MnPtCu2 (I4/mmm, #139), +3% uniaxial strain along [110] | PBEsol+DMFT | long-time d-shell moment in the paramagnet (maximum over sites): 3.868 μ_B | largest instantaneous d-shell magnetic moment: 3.970 μ_B
Ca2Pd3As (R-3m, #166) | r2SCAN+rVV10 | formation energy per atom: -0.81 eV per atom
Zr2CuZn (P4/mmm, #123), on the lattice of Zr2AuZn | mBEEF | electronic DOS in a window of about ±0.2 eV centered on the Fermi energy: 1.135 states/eV per atom | avg. Fermi velocity v_F: 3.167 10⁵ m/s
SnPtO4 (I41md) | HSE06 | volume: 11.4 Å³ per atom
TiRh2Zn (P4/mmm) | r²SCAN | volume: 13.9 Å³ per atom
BaPtIrGe2 (I-4m2, #119) | r²SCAN | formation energy per atom: -0.72 eV per atom
K4HClBr2 (P2/m, #10), +0.75% biaxial strain in the (001) plane | PBEsol | lowest optical-branch frequency at the BZ center (negative for an imaginary mode): 44.94 cm-1 | average high-frequency dielectric constant: 2.608 | long-wavelength refractive index n_∞ averaged over polarisation directions: 1.615
L12 PtNi3, +2% biaxial strain in the (110) plane | HSE06 (remark: doubtful: the cells may be in different spin or electronic states, so their differences needn't come from the stated change) | magnetic moment: 0.84 μB/atom [lab value: unstrained PtNi3 (Cu3Au type, Pm-3m): saturation moment per atom = 0.415 μB (0 K, ordered state)]
LaNiON (Pmmm, #47) | PBEsol | electronic DOS in a window of about ±0.4 eV centered on the Fermi energy: 0.592 states/eV per atom | ω_max(Γ) of the simulation cell: 689.5 cm-1 | LaNiO2–LaNiN2 mixing energy (P4/mmm endmembers as reference): -39.77 meV per atom
CaSbO2Cl (P21/m, #11), +2% biaxial strain in the (001) plane | HSE06 | computed direct band gap: 4.863 eV
K2PtS2 (Cmc21) | AM05 | volume: 24.7 Å³ per atom [lab value: K2PtS2 (Immm): volume = 23.82 Å³/atom (diffraction)]
Sn3Ge2Si3 (Cm) | r2SCAN+rVV10 | Ge5Si3–Sn5Si3 mixing energy (Cm endmembers as reference): 29.48 meV per atom
Sn2ZrF8 (C2/m, #12) | rVV10 | shortest Sn–neighbor distance in the first coordination shell: 2.217 Å | d_max from Sn to its first coordination shell: 2.454 Å
Sr2Ni2Si5Ge (Amm2), at 2 GPa | BEEF-vdW | volume: 17.3 Å³ per atom
MoMn2Pt (C2/m, #12) | SOGGA11 | magnetic moment: 0.39 μB/atom
ScPt5P (P4/mmm, #123) | r2SCAN+rVV10 | computed energy gap: 0.00 eV